Simulation summary

Crystal & Space group & Case & Method & Remark & Mean atomic volume [Å3/atom] & observed \\
\hline
Ge4SSe3 & P21 & -1.2% uniaxial strain along [010] & rev-vdW-DF2 & - & 22.7 & - \\
BaGaLiP2 & #119 & - & RPBE & - & 22.4 & - \\
BiSbSe2Te & #160 & biaxially strained by +1.5% in the (0001) plane & PET-OMat-S+D3(BJ) (machine-learned potential) & - & 29.4 & - \\
NbP & I41md & - & DFT (r2SCAN) & - & 16.0 & - \\
NaSi & C2/c & +2.4% biaxial strain in the (001) plane & SevenNet-l3i5+D3(BJ) (machine-learned potential) & - & 22.1 & unstrained NaSi (C2/c): volume = 24.23 Å³/atom (293 K, diffraction) \\
CrHO2 & #6 & - & SevenNet-l3i5 (machine-learned potential) & doubtful & 9.1 & CrHO2 (Pmn21): volume = 7.82 Å³/atom (diffraction) \\
ordered Ga0.4Al0.6As & #160 & - & GFN1-xTB (tight binding) & - & 22.6 & - \\
Fe3Mo3Sn2 & #38 & -2.4% strain applied along the [001] axis & MACE-MPA-0 (machine-learned potential) & - & 15.5 & - \\
fluorite titanium dioxide & #225 & - & DFT (LDA) & - & 8.9 & TiO2 (P42/mnm): volume = 10.39 Å³/atom (300 K, diffraction) \\
Hf2NbSc & #25 & biaxially strained by -1% in the (001) plane & SevenNet-0 (machine-learned potential) & doubtful: it relaxed to a cell whose proportions differ from the given one's by over 8% & 21.5 & - \\
Al3Cd3InO12Sc2 & #8 & - & SevenNet-0 (machine-learned potential) & - & 12.4 & - \\
CN3Nb2Ta2 & #139 & biaxially strained by -1.5% in the (001) plane & DFT-PBEsol & - & 10.3 & - \\
P2TeSe & R-3m & - & optB88-vdW & - & 22.1 & - \\
ordered ZnS0.6Se0.2Te0.2 & #160 & biaxially strained by -2.4% in the (0001) plane & MACE-MPA-0 (machine-learned potential) & - & 21.9 & - \\
LuTaO4 & P-4m2 & - & SevenNet-l3i5 (machine-learned potential) & - & 11.2 & LuTaO4 (P2/c): volume = 11.92 Å³/atom (diffraction) \\
B2 MnRh & - & - & SCAN & - & 13.8 & volume = 14.20 Å³/atom (diffraction) \\
O3-sodium cobalt oxide & - & - & DFT-PBE & - & 9.7 & - \\
Fe3Sn2 & #166 & - & DFT-PBEsol & - & 15.5 & - \\
GeSi7Sn4 & #8 & +2% strain applied along the [010] axis & DFT (LDA) & - & 24.0 & - \\
γ-InSe & R3m & +2% uniaxial strain along [11-20] & PBE+D3 & - & 30.4 & - \\
Cs2I6PbSn & #26 & biaxially strained by +1.5% in the (001) plane & PET-OMAD-S+D3(BJ) (machine-learned potential) & - & 40.2 & - \\
Al8CaCo2Zn & #65 & - & MACE-MPA-0 (machine-learned potential) & - & 17.4 & - \\
graphite (C) & P63/mmc & +1% biaxial strain in the (0001) plane & DFT (LDA) & - & 8.8 & unstrained C (P63/mmc): volume = 8.82 Å³/atom (diffraction) \\
Hf2O6RbSc & #38 & pressurized to 5 GPa & DFT-PBE & - & 13.7 & - \\